AlCd₄O₈V [P2/m, #10] by RPBE → formation enthalpy -1.54 eV/atom
Ba3ZrTi2O9 [Pmm2], -0.8% uniaxial strain along [010] by rigid-ion Morse (force field) (remark: doubtful) → cell volume per atom 13.5 Å³/atom
Ge2HfTiO6 [Fm-3m] by TPSS → electron effective mass 0.27 m_e
ordered AlTe₀.₂₅Se₀.₃₇₅S₀.₃₇₅ [Cm, #8] by mBJ → electron effective mass 0.55 m_e
LiMnPO4 [I-4] by SCAN → magnetic moment 0.71 μB/atom
BiCa₂O₆Ta [Pmm2, #25] by GGA-PBEsol → cell volume per atom 16.3 Å³/atom
Bi₃SbSe₆, ultrathin sheet, -1% in-plane uniaxial strain perpendicular to the shortest lattice vector by GGA-PBE → ionisation energy 5.54 eV
cubic Br₃CsPb, uniaxial ε_[110] = +3%, ε⊥ = 0 by GGA-PBEsol (remark: without LO-TO splitting) → ω_max(Γ) 98 cm⁻¹
vacancy-ordered double perovskite Cs₂HfI₆, (110) biaxial strain, ε = +3% by GGA-PBEsol → average high-frequency dielectric constant 4.232, mean long-wavelength refractive index 2.057
FeRuSe₂Te₂ [P2/m, #10], (100) biaxial strain, ε = +0.5% by GGA-PBE (remark: doubtful) → lowest zone-centre optic mode frequency (negative when imaginary) 107.8 cm⁻¹
C₂NiY [Amm2, #38], (001) biaxial strain, ε = -2% by r2SCAN meta-GGA → longest Ni–X distance (X = first-shell neighbor) 1.982 Å, ε⊥ (normal to the (001) plane) 1.465 %
GaIn₂N₃ [P-3m1, #164], (10-10) biaxial strain, ε = +0.75% by PET-OMAD-S (machine-learned potential) → E_strained − E_unstrained 1.232 meV per atom, average in-plane stress (tensile positive) 2.302 GPa
GeSc₂Se₂Te₂ [Imm2, #44] by r2SCAN meta-GGA → cell volume per atom 26.5 Å³/atom
CdPbSe₂ [R3m, #160] by SevenNet-l3i5 (machine-learned potential) → lowest zone-centre optic mode frequency (negative when imaginary) 18.08 cm⁻¹
Ge4SSe3 [Pm], +1% biaxial strain in the (001) plane by rev-vdW-DF2 → computed minimum direct band gap 1.032 eV
Br₂ClCsPb [P4/mmm, #123] by LAK → mh* (harmonic average over directions) 0.234 m_e
MnP-type IrSi by GGA-PBE → cell volume per atom 14.4 Å³/atom; vs expt.: volume 13.99 Å³/atom (diffraction)
CaIrO3-type Ga₂O₃ by SevenNet-0+D3(BJ) (machine-learned potential) → cell volume per atom 9.4 Å³/atom; vs expt.: Ga2O3 (C2/m): volume 10.44 Å³/atom (273 K, diffraction)
Ba₃O₉SrV₂ [P6₃/mmc, #194] by PBE+U → cell volume per atom 15.7 Å³/atom
L11 CuPt by r2SCAN meta-GGA (remark: doubtful) → N(E) within ~0.2 eV of EF 0.388 states/eV per atom
ordered Ge₀.₅Si₀.₅C [R3m, #160] by PBE+D3(BJ) → a-axis length 3.173 Å, calculated density 3.445 g cm⁻³, ⟨dNN⟩ 1.835 Å, d_min(Ge–first shell) 1.837 Å, longest Ge–X distance (X = first-shell neighbor) 1.837 Å
BiSb₃Se₆, ultrathin sheet by GLLB-SC → electron effective mass 0.14 m_e
FeMnO₅Ti [Cm, #8] by r2SCAN meta-GGA → largest local magnetic moment (spin contribution) 3.735 Bohr magnetons
ordered InAs₀.₅Sb₀.₅ [P3m1, #156] by r2SCAN meta-GGA → a-axis length 4.481 Å, lattice parameter c 21.97 Å, calculated density 5.560 g cm⁻³, ⟨dNN⟩ 2.705 Å